With PBEsol, we obtain for Mg2CdZn3Se6 in P3m1 a formation enthalpy of -0.81 eV atom⁻¹.

With LAK, we obtain for LiFeZr₂O₆ in Pmm2 (at 8 GPa) a largest single-site spin moment (m_max) of 4.104 μB.

Calculations on InBr in Cmcm (on the lattice of InI) with HSE06@PBE yield a computed direct band gap of 2.447 eV. Experimentally, unstrained InBr (Cmcm) has a smallest direct gap of 2.33 eV (2 K, polarised reflection).

With LDA, we obtain for HfTaN₂ in P6̄m2 (remark: doubtful) a mean Fermi speed of 4.832 10⁵ m/s.

Calculations on AgSb2Au in Cmmm (at 3 GPa) with LDA yield a d_max from Au to its first coordination shell of 3.161 Å and a relative volume variation of -3.308 %.

Calculations on ordered MoS₀.₂₅Te₁.₇₅ in P3m1 (-2.4% biaxial strain in the (0001) plane) with rev-vdW-DF2 yield a length of lattice vector a of 3.404 Å, a c lattice constant of 28.04 Å, a mass per unit volume of 7.728 g/cm^3, a ⟨d_NN⟩ of 2.668 Å, a minimum first-shell coordination distance d_min of Te of 2.709 Å and a d_max from Te to its first coordination shell of 2.727 Å.

With r2SCAN+rVV10, we obtain for ordered Hf₀.₅Zr₀.₅S₂ in P3̄m1 a computed band gap of 1.20 eV.

Calculations on ordered Sn₀.₅Ge₀.₅Se₀.₅Te₀.₅ in R3m with HSE06@PBE yield a computed band gap of 0.49 eV.

Calculations on FePtPdNi in Pmmm (-4.5% biaxial strain in the (010) plane, other dimensions held) with PBEsol yield an electronic DOS in a window of about ±0.2 eV centered on the Fermi energy of 0.934 states/eV per atom, a mean Fermi speed of 3.178 10⁵ m/s, a spin polarisation in the vicinity of the Fermi level of -49.95 %, a largest single-site spin moment (m_max) of 2.993 μB, an elastic strain energy of 94.59 meV/atom and an average in-plane normal stress (+ tensile, − compressive) of -28.73 GPa.

With PBEsol, we obtain for a sheet of TeMoO6 (remark: doubtful) a valence band maximum below the vacuum level of 8.01 eV.

With HSE06, we obtain for In3P2Sb in I-4m2 a computed direct band gap of 0.540 eV.

Calculations on ordered Pt₂Ge₀.₇₅Si₀.₂₅ in Pmm2 with PBEsol yield an average volume per atom of 15.2 A^3/atom.

With HSE06, we obtain for 2H-WSe₂ in P6₃/mmc (-3% biaxial strain in the (0001) plane) (remark: doubtful: the step to a band edge, which was taken from another method's bands, may not hold here) a computed band gap of 1.39 eV. Experiment gives unstrained WSe2 (2H, P63/mmc) a band gap of 1.2 eV.

With PBEsol, we obtain for Ge5SnN8 in Pm a mass per unit volume of 5.366 g/cm^3, a ⟨d_NN⟩ of 1.859 Å, a length of lattice vector a of 8.129 Å, a lattice constant b of 3.148 Å, a c lattice constant of 8.224 Å and a β angle of the conventional unit cell of 119.1 °.

With LDA, we obtain for BiSb₃Te₆ in R3m (-1% biaxial strain in the (0001) plane) an average volume per atom of 31.1 A^3/atom.

Calculations on YLuF6 in P2/m with optB88-vdW yield an average volume per atom of 14.1 A^3/atom.